We ran PBE on rhombohedral Al2 In5 N7 (R-3m, No. 166) and found that its calculated density is 7.350 g cm⁻³, its average nearest-neighbor distance is 2.254 Å, its unit cell dimension a is 3.201 Å, its length of lattice vector c is 55.46 Å and its mean distance d_avg of the 6 nearest atoms from the In site is 2.318 Å.

When FeCr2Se4 (C2/m) (-1.5% biaxial strain in the (010) plane) is calculated with LDA, the maximum first-shell bond length around selenium is 2.492 Å and the ε_zz (z normal to the (010) plane) is 1.355 %.

We ran RPBE on a sheet of GeSc2SeTe3 (remark: doubtful) and found that its work function φ is 4.0 eV.

We ran PBEsol on orthorhombic Lu1 Sn1 Zn1 (Ima2, No. 46) and found that its enthalpy of formation is -0.4 eV atom⁻¹.

When Al4PAs3 (Pmm2) (-2.4% biaxial strain in the (001) plane) is calculated with PBEsol, the ΔE vs. the undeformed cell is 9.541 meV/atom and the mean in-plane normal stress in the tension-positive convention is -2.910 GPa.

We ran r2SCAN on trigonal Cd3 S2 Te1 (P3m1, No. 156) (-3% biaxial strain parallel to (0001)) (remark: without LO-TO splitting) and found that its highest phonon wavenumber at q = 0 (without LO–TO splitting) is 300 cm⁻¹.

We ran vdW-DF-C09 on 2H-SiGe (uniaxially strained by -4.5% along [11-20]) and found that its atomic volume is 21 Å³ per atom.

When trigonal Ga2 Ge2 Se5 (P-3m1, No. 164) is calculated with revTPSS (remark: doubtful: it includes the strain energy of another functional's geometry), the enthalpy of formation is -0.4 eV atom⁻¹.

We ran PBE+U on rhombohedral Cr6 Na1 O13 Ti2 (R-3, No. 148) and found that its magnetic moment per atom is 0.9 μB/atom.

We ran PBE on rhombohedral F1 H6 Na1 O6 Se1 (R3, No. 146) and found that its enthalpy of formation is -1.1 eV atom⁻¹.

We ran PBEsol on ScAuZn (Cmcm) and found that its bulk modulus is 112 GPa.

When hexagonal CsMgCl3 (P63/mmc) (+0.5% biaxial strain in the (0001) plane) is calculated with r2SCAN+D4, the calculated E_g^dir is 5.853 eV. Experimentally, unstrained CsMgCl3 (P63/mmc) has a band gap of 8.5 eV.

We ran PBE on orthorhombic Hf1 Nb3 O8 (Immm, No. 71) (at p = 6 GPa) and found that its atomic volume is 12 Å³ per atom.

When rhombohedral Hf3 N5 Ti2 (R-3m, No. 166) is calculated with RPBE, the DOS within ~0.2 eV of E_F is 0.394 states/eV per atom.

We ran TPSS on orthorhombic Al1 As1 Ga1 N1 (Pmc21, No. 26) (remark: doubtful: it includes the strain energy of another functional's geometry) and found that its ΔE vs. Pm order is -14.86 meV/atom.

When monoclinic Ir1 Ni2 Pd1 Si4 (Pm, No. 6) is calculated with SevenNet-0 (machine-learned potential) (remark: doubtful: it relaxed to a cell whose proportions differ from the given one's by over 8%), the enthalpy of formation is -0.6 eV atom⁻¹.

We ran r2SCAN on orthorhombic Si4 Ti2 V1 Zr1 (Pmmm, No. 47) and found that its maximum first-shell bond length around silicon is 2.963 Å.

When trigonal Cl1 Sb1 Ta1 (P3m1, No. 156) (at p = 4 GPa) is calculated with PBE+D3(BJ), the DOS within ~0.2 eV of E_F is 0.427 states/eV per atom and the Fermi velocity averaged over the Fermi surface is 5.438 10⁵ m/s.

We ran LDA on CdI2-type HfS2 (uniaxially strained by +2% along [11-20]) and found that its ΔE vs. the undeformed cell is 3.208 meV/atom and its uniaxial stress (+ tensile, − compressive) is 2.767 GPa.

We ran rev-vdW-DF2 on monoclinic Mo1 Se4 Te4 W3 (Pm, No. 6) (uniaxially strained by -1.2% along [100]) and found that its unit cell dimension a is 5.831 Å, its unit-cell parameter b is 3.427 Å, its length of lattice vector c is 13.84 Å, its calculated density is 8.854 g cm⁻³, its average nearest-neighbor distance is 2.600 Å and its min. Se–1NN distance is 2.533 Å.

When rhombohedral As5 Ga7 P2 (R3m, No. 160) is calculated with LDA, the calculated E_g^dir is 0.522 eV.

We ran PBE on a 2D sheet of Hf1 O2 (under an in-plane biaxial strain of -1.2%) and found that its average nearest-neighbor distance is 2.093 Å, its z_max − z_min of the atomic positions is 1.965 Å, its min. O–1NN distance is 2.093 Å and its maximum first-shell bond length around oxygen is 2.093 Å.

When hexagonal As1 Li1 Na2 O4 (P-6m2, No. 187) is calculated with PBE, the atomic volume is 12 Å³ per atom.

We ran LDA on LaNdO3 (P3m1) (+1.6% biaxial strain in the (0001) plane) and found that its atomic volume is 15 Å³ per atom.

When H3TeCCl3 (P21/c) (+2% uniaxial strain along [010]) is calculated with r2SCAN+D3(BJ), the unit-cell parameter b is 6.447 Å, the length of lattice vector c is 10.53 Å, the calculated density is 2.783 g cm⁻³, the average nearest-neighbor distance is 1.750 Å, the min. Cl–1NN distance is 2.382 Å and the maximum first-shell bond length around chlorine is 2.929 Å. In the lab, H3TeCCl3 (P21/c) shows b = 6.436 Å (crystal structure determination, on the paper's own axes).

When hexagonal C2 Hf1 Si1 (P63mc, No. 186) (at p = 2.5 GPa) is calculated with WC, the atomic volume is 13 Å³ per atom.

When monoclinic O4 Rb2 W1 (C2/m, No. 12) ((001) in-plane biaxial strain of +2.25%, no out-of-plane cell relaxation) is calculated with PBEsol, the ΔE vs. the undeformed cell is 3.203 meV/atom and the mean in-plane normal stress in the tension-positive convention is 1.262 GPa.

When rhombohedral Co3 Li4 Mn1 O8 (R-3m, No. 166) ((0001) in-plane biaxial strain of -3%, no out-of-plane cell relaxation) is calculated with HSE06, the calculated band gap is 0.0 eV.

When hexagonal Br2 P2 Ru1 W1 (P-6m2, No. 187) is calculated with rev-vdW-DF2, the DOS within ~0.2 eV of E_F is 1.205 states/eV per atom.

When tetragonal C2 Co6 Mg1 Ti1 (P4/mmm, No. 123) is calculated with r2SCAN (remark: doubtful: the average over energy may be far from the value at the Fermi level itself, and can even change the other way), the DOS within ~0.2 eV of E_F is 0.434 states/eV per atom.

When cubic Hf1 S8 Zr3 (P-43m, No. 215) is calculated with r2SCAN+rVV10, the electron effective mass is 0.45 m0.

We ran PBEsol on aktashite (Cu6Hg3As4S12) (uniaxially strained by +3% along [0001]) and found that its average transverse strain is -0.808 %.